Computed values

Crystal, Symmetry, System, Functional, Remark, Result, lab value
monoclinic ZnTeCl, P2₁/m, -, PBE+D3(BJ), doubtful: it relaxed to a cell whose proportions differ from the given one's by over 8%, E_f -0.61 eV/atom, -
monoclinic ordered In₀.₅Ga₁.₅O₃, Cm, "+3.6% biaxial strain in the (100) plane, other dimensions held", GGA-PBE, -, calculated smallest valence-to-conduction band gap at the same k-point 0.976 eV, "In0.5Ga1.5O3 (alloy, monoclinic beta-Ga2O3 type (dominant), C2/m): band gap = 4.55 eV (film)"
orthorhombic Ti₄V₃MoN₄, Pmm2, -, PET-MAD-S 1.6 (machine-learned potential), -, mean atomic volume 11.7 Å3/atom, -
zinc-blende NbN, F-43m, -, revPBE, -, E_f -0.80 eV/atom, NbN (phase not stated): formation enthalpy = -56.2 kcal/mol (298 K)
CdH₂O₂, -, isolated sheet, MS2, -, electron affinity 1.98 eV, -
hexagonal CaAuAs, P6₃/mmc, +2% biaxial strain in the (10-10) plane, r²SCAN, -, lowest Γ-point phonon frequency excluding acoustic modes (imaginary reported as negative) 31.70 1/cm, -
tetragonal Mn₂PdZn, P4/mmm, +1% biaxial strain in the (001) plane, vdW-DF-C09, -, DOS within ~0.4 eV of E_F 0.823 states/eV per atom; largest single-site spin moment (m_max) 3.777 μB, -
rhombohedral ordered W₀.₅Mo₀.₅, R-3m, -, GGA-PBEsol, doubtful: it includes the strain energy of another functional's geometry, relative energy E_rel (reference: P4/mmm structure) 406.1 meV/atom, -
orthorhombic ordered Sc₀.₅In₀.₅N, Cmmm, -, GGA-PBEsol, doubtful: it includes the strain energy of another functional's geometry, total-energy difference E − E(ordered Amm2) 7.654 meV/atom, -
tetragonal KCuTiN₂, P-4m2, "+1% biaxial strain in the (001) plane, other dimensions held", GGA-PBEsol, -, hole eff. mass (directional harmonic avg.) 1.408 m₀; E_strained − E_unstrained 1.993 meV/atom; average of the two in-plane principal stresses (tension taken as positive) 2.679 GPa, -
In4Al2P3Sb3, Cm, +3% biaxial strain in the (001) plane, PET-OMat-S (machine-learned potential), -, mean atomic volume 30.2 Å3/atom, -
trigonal ordered WS₀.₇₅Se₀.₇₅Te₀.₅, P3m1, -, rev-vdW-DF2, -, m_e* 0.43 m₀, -
WSeTe, -, isolated sheet, PW91, -, calculated smallest valence-to-conduction band gap at the same k-point 1.335 eV, -
moissanite-6H (silicon carbide), -, +2.4% biaxial strain in the (11-20) plane, GFN1-xTB (tight binding), -, calculated smallest valence-to-conduction band gap at the same k-point 2.851 eV, "unstrained SiC (cubic, F-43m): smallest direct gap = 6.0 eV (300 K)"
1T-tantalum disulfide, P-3m1, at 2 GPa, PBE+D3(BJ), -, basal-plane resistivity scaling figure of merit (ρ_0λ) 9.695 10⁻¹⁶ Ω m²; ρ_0λ along c 27.98 10⁻¹⁶ Ω m², -
rhombohedral magnesium germanium nitride (MgGeN₂), R-3m, -, WC, -, θ_D from the mean sound velocity 818.0 K, -